Simulation summary

Mg2ScTa [Pmm2], +2% (001) biaxial strain by PBEsol -> atomic volume 20.6 Å^3/atom
Ga3Ni2 [P-3m1] by LDA -> atomic volume 13.1 Å^3/atom [experiment: volume = 13.89 Å³/atom (diffraction)]
ordered In0.5Ga0.5AlSe3 [R3] by MACE-MPA-0+D3(BJ) (machine-learned potential) -> atomic volume 21.7 Å^3/atom
AgGaOTe [R3m], under an applied pressure of 8 GPa by LDA -> atomic volume 15.9 Å^3/atom